DFT results

We ran HSE06 on CSiSn (space group P-3m1) (under uniaxial strain of -1.5% in the [1-100] direction) and found that its lowest optical phonon at the zone centre (negative if imaginary) is 81.49 cm⁻¹.
In experiments on Ge3N4 (Fd-3m) at ambient pressure, the highest zone-centre phonon is 854 cm⁻¹ (polycrystal, Raman). When β-trigermanium tetranitride (space group P63/m) (at 10 gigapascals) is calculated with r2SCAN+D3(BJ)-ATM (remark: without LO-TO splitting), the highest zone-center phonon frequency is 976 cm⁻¹.
We ran OFR2 on AlCuSe4Si (space group I-4) and found that its volume is 22.7 Å³ per atom.
When Ti8Mo2NiPt (space group I4/mmm) is calculated with EAM (force field), the highest zone-centre vibration of the computed cell is 290.6 cm⁻¹.
Experiment gives SiP (Cmc21) a highest zone-centre phonon of 554 cm⁻¹ (polarised Raman). When SiP (silicon monophosphide) (space group P-3m1) is calculated with r2SCAN+D3(BJ) (remark: without LO-TO splitting), the highest zone-center phonon frequency is 563 cm⁻¹.
We ran mBEEF on Ag2O4Rb2Th (space group C2/m) and found that its hole mass (harmonic mean over directions) is 1.971 m_e.
When Cd2MgO6W (space group R3) is calculated with evGW0@r2SCAN (remark: doubtful: differences from other cells or methods may come from unequal k-meshes, smearings or other settings), the calculated smallest direct gap is 4.065 eV.
We ran HSE06 on La4In2O (space group I4/mmm) and found that its volume is 30.2 Å³ per atom.
We ran HSE06 on CoF6Mn (space group R-3) (remark: not the ground state) and found that its net magnetic moment is 0.75 μB per atom.
When LaRhNiP2 (space group I-4m2) is calculated with MACE-MPA-0 (machine-learned potential), the elastic constant C44 is 60.10 GPa, the Poisson's ratio (Hill average) is 0.315, the longitudinal speed of sound in a polycrystal is 4.949 km/s, the transverse speed of sound in a polycrystal is 2.574 km/s and the elastic Debye temperature is 339.5 K.
When Co2FeGa (space group P4/mmm) is calculated with HSE06 (remark: without LO-TO splitting), the highest zone-center phonon frequency is 280 cm⁻¹.
As measured, Pt2Ta (Cmcm) has a = 8.403, b = 4.785, c = 4.744 Å (diffraction, on the paper's own axes). When Pt2Ta (space group Cmcm) is calculated with r2SCAN, the density is 19.62 g/cm³, the mean distance to the nearest neighbour is 2.718 Å, the lattice constant a is 8.437 Å, the lattice constant b is 4.809 Å, the lattice constant c is 4.766 Å and the shortest distance from Pt to another atom is 2.718 Å.